Simulation summary

r²SCAN+rVV10 predicts that the (10-14) surface of Mg5 S1 Se3 Te1 (No. 160) has a γ_surf of 0.65 J/m^2.

r2SCAN meta-GGA predicts that As2 Ga2 S2 Sr3 (No. 166) has a ΔEf of -1.51 eV atom⁻¹.

r²SCAN+rVV10 gives the (110) surface of Rb1 Sc1 Te2 (No. 140) (remark: may be polar) a γ_surf of 0.69 J/m^2.

RPBE predicts that the (0001) surface of Ge1 Ru3 Te2 (No. 194) (slab: large) has an energy of hydrogen adsorption with the revised Perdew–Burke–Ernzerhof (RPBE) functional of 0.39 eV, a RPBE-calculated adsorption energy E_ads for OOH of 4.29 eV and a H adsorption energy minus OOH adsorption energy (RPBE) of -3.90 eV.

r2SCAN meta-GGA predicts that Rh1 W1 (No. 51) has a total magnetic moment per atom of 0.00 μB per atom.

an estimate of Ce³⁺'s light (r²SCAN+U ΔSCF and a learned potential's force constants, scaled to measurement) gives N11 Si6 Y3 (No. 100) a predicted energy of the 5d–4f luminescence of Ce³⁺ of 2.08 eV.

r2SCAN meta-GGA predicts that the (001) surface of In2 N1 Ni4 Pd2 (No. 123) (no spin) has a γ_surf of 1.33 J/m^2.

the study of doping limits (r²SCAN+rVV10, against HSE06's band edges) gives Ca2 Cu1 H5 (No. 40) a p-type Fermi-level pinning energy above the valence-band maximum of 0.82 eV, an n-type Fermi-level limit below EC of 0.40 eV and a lower of the n-type and p-type doping limits of 0.40 eV.

r²SCAN+rVV10 gives the (0001) surface of Mg1 N4 W2 (No. 166) a work function Φ of 6.95 eV.

HSE06 hybrid DFT gives Ag1 Li1 Lu2 O4 (No. 164) a theoretical bandgap of 4.10 eV.

HSE06 hybrid DFT gives Ca1 In2 O4 (No. 91) a theoretical bandgap of 3.14 eV. In the lab, Ca1 In2 O4 (orthorhombic, Pnma) shows a band gap of 3.88 eV (powder, diffuse reflectance).

band alignment (HSE06, as a correction to r²SCAN+rVV10) gives the (101) surface of K1 Na2 Nb1 S4 (No. 114) (against: InP) (remark: about 1.8 eV less on a face of like energy) a HSE06 conduction band offset relative to InP for the most stable surface of 2.23 eV.

r2SCAN meta-GGA predicts that O9 P2 V2 (No. 60) has a largest atomic magnetic moment of 0.71 μB, a magnetization of 0.00 T and an energy of the lowest non-ferromagnetic order relative to the ferromagnetic state of -8 meV per magnetic atom.

r2SCAN meta-GGA gives the (0001) surface of Se2 Zr1 (No. 164) a γ_surf of 0.04 J/m^2.

r2SCAN meta-GGA gives RbNa2 (Fd-3m) an incompressibility of 5 GPa.

HSE06+D3 gives Al1 Ga1 Te2 (No. 186) an atomic volume of 28.9 A^3/atom.

r²SCAN+U gives Ba16 Mn1 Ni15 O32 (No. 10) an incompressibility of 84 GPa.

HSE06 hybrid DFT predicts that Mg1 Ni2 O3 (No. 71) has a largest atomic magnetic moment of 1.68 μB, a magnetization of 0.00 T and an energy of the lowest non-ferromagnetic order relative to the ferromagnetic state of -77 meV per magnetic atom.

r2SCAN meta-GGA gives Ge1 Ti1 V1 (No. 129) (remark: the magnetic order is undecided) a total magnetic moment per atom of 0.00 μB per atom.

r²SCAN+rVV10 predicts that Ga1 N4 Sb1 Zn2 (No. 7) has a G-modulus of 81 GPa and a Young's modulus (Y) of 210 GPa.

r2SCAN meta-GGA gives the (100) surface of Cd7 Ge1 Mg14 Se34 Zn14 (No. 8) (remark: may be polar) a γ_surf of 0.64 J/m^2.

r2SCAN meta-GGA predicts that F7 Sr1 Ta1 (No. 11) has a ρ of 5.66 g/cm3 and a cohesive energy of 5.60 eV atom⁻¹.

r2SCAN meta-GGA predicts that C5 N4 Ta4 Zr5 (No. 166) has a total magnetic moment per atom of 0.00 μB per atom.

r2SCAN meta-GGA gives the (112) surface of Al2 Re10 V5 W3 (No. 139) a γ_surf of 3.79 J/m^2.

GGA-PBEsol gives Hf7Al3B20 (P6/mmm) an incompressibility of 231 GPa.

r²SCAN+rVV10 gives the (101) surface of Li3B4N4 (Immm) a work function Φ of 2.57 eV.

r2SCAN meta-GGA predicts that LaCu2Si (P63/mmc) has an atomic volume of 18.6 A^3/atom.

r2SCAN meta-GGA gives B6 Nb1 Ta2 (No. 164) a ρ of 9.80 g/cm3, a ΔE vs. competing phases of 56 meV atom⁻¹, a cohesive energy of 7.31 eV atom⁻¹ and a DOS at EF of 0.10 per eV per atom.

r2SCAN meta-GGA predicts that Ca2 Ni9 Zn8 (No. 166) has a ΔEf of -0.25 eV atom⁻¹.

r2SCAN meta-GGA gives the (10-17) surface of Ac2 S1 Se1 (No. 166) a work function Φ of 2.67 eV.

r²SCAN+rVV10 gives Mg1 O3 Zn2 (No. 36) a total magnetic moment per atom of 0.00 μB per atom.

r2SCAN meta-GGA predicts that Co1 Cu2 Ge1 (No. 59) has a ΔEf of 0.09 eV atom⁻¹.